Cu2AlGaSe2Te2 [C2] by PBEsol => longitudinal sound speed in the polycrystalline material 4.259 km/s, aggregate shear-wave velocity VS 2.237 km/s, elastic-constant Debye temperature TD 258.1 K
HfZr2Au3Ag3Zn3 [Imm2] by PBEsol => electronic DOS in a window of about ±0.4 eV centered on the Fermi energy 0.393 states/eV per atom, ω_max(Γ) of the simulation cell 195.8 cm^-1, formation energy referenced to the F-43m phases of HfAuAgZn and ZrAuAgZn -0.453 meV/atom
lithium peroxide [P-62m], at 9 gigapascals by PET-OMat-S (machine-learned potential) => κl,avg (300 K) 9.447 W/(m K), κph(300 K) perpendicular to the c axis 8.457 W/(m K), lattice thermal conductivity κL along c at 300 K 11.43 W/(m K), κl,avg (300 K, no isotope scattering) 9.489 W/(m K)
Mg2NiO3 [Immm], -1.5% strain applied along the [100] axis by rigid-ion Morse (force field) => ω_max(Γ) of the simulation cell 710.0 cm^-1, strain-induced change in total energy 1.823 meV/atom, stress along the uniaxial loading direction (positive for tension) -4.179 GPa
GaAl5PAs5 [P3m1], biaxially strained by +2.4% in the (0001) plane, cell otherwise fixed by r2SCAN (remark: without LO-TO splitting) => highest-frequency Γ mode without LO–TO splitting 428 cm^-1
V3Fe [Pm-3n], -1.5% biaxial strain in the (001) plane by r2SCAN (remark: without LO-TO splitting) => highest-frequency Γ mode without LO–TO splitting 379 cm^-1
Mg2CdZnO4 [P-4m2], +1% strain applied along the [001] axis by PBEsol => lowest optical phonon frequency at Γ (imaginary shown as negative) 75.18 cm^-1
sodium ozonide [P2_1], +0.5% strain applied along the [001] axis by PET-OMat-S (machine-learned potential) => lowest optical phonon frequency at Γ (imaginary shown as negative) 87.20 cm^-1
NaTl4Br3I2 [C2/m] by PBEsol (remark: without LO-TO splitting) => highest-frequency Γ mode without LO–TO splitting 179 cm^-1
PdMnO2 [R-3m] by PBEsol (remark: doubtful) => incompressibility 197 GPa
TiZrBi [I4/mmm] by HSE06 => electronic DOS in a window of about ±0.2 eV centered on the Fermi energy 0.761 states/eV per atom, C11 106.7 GPa, C12 80.72 GPa, C13 80.66 GPa, C33 208.3 GPa, C44 -6.95 GPa
yttrium pyrogermanate [C2/m] by AM05 => calculated smallest valence-to-conduction band gap at the same k-point 4.139 eV
Cs2Sb2STe3 [P1] by r2SCAN => average volume per atom 45 Å³ per atom
Ga2SiSe [I-42d], -0.5% (100) biaxial strain by r2SCAN => strain-induced change in total energy 0.366 meV/atom, half-trace of the in-plane stress tensor (compression negative) -0.510 GPa
MgZn3S2Te2 [R3m] by r2SCAN => theoretical density 4.491 g/cc, mean nearest-neighbour distance 2.458 Å, lattice parameter a 4.109 Å, lattice parameter c 40.95 Å, average distance from the Mg site to its 4 nearest neighbors 2.706 Å
MgZnSSe [Pmm2], at 2 gigapascals by PBEsol (remark: without LO-TO splitting) => highest-frequency Γ mode without LO–TO splitting 362 cm^-1
rhombohedral lanthanum aluminate by PBEsol => average volume per atom 11 Å³ per atom [expt.: volume = 10.85 Å³/atom (diffraction)]
RbNaMg2As2 [P4mm] by SG4 (remark: doubtful) => total (electronic + ionic) dielectric constant 14
CdSn3Se4 [P4/mmm], sheared by +1.5% between the [100] and [001] axes by HSE06 => calculated Eg 0.0 eV
Sc3In2AlN6 [Amm2] by PBEsol => calculated smallest valence-to-conduction band gap at the same k-point 0.809 eV
Ag2PtF6 [R-3], sheared by +2.25% between the [1-100] and [0001] axes by LDA (remark: doubtful: it relaxed to a cell whose proportions differ from the given one's by over 8%) => strain-induced change in total energy 0.268 meV/atom, shear stress τ 0.303 GPa
Ba2CaH6 [Fm-3m] by r2SCAN => theoretical density 3.466 g/cc, mean nearest-neighbour distance 2.346 Å, lattice parameter a 8.503 Å, average distance from the Ca site to its 6 nearest neighbors 2.157 Å
D019 Fe3Ga, +1.6% (10-10) biaxial strain by HSE06 => magnetic moment 2.2 μ_B/atom
ZrSiO4 [P63mc] by PBEsol => average volume per atom 23 Å³ per atom [expt.: ZrSiO4 (I41/amd): volume = 10.88 Å³/atom (diffraction)]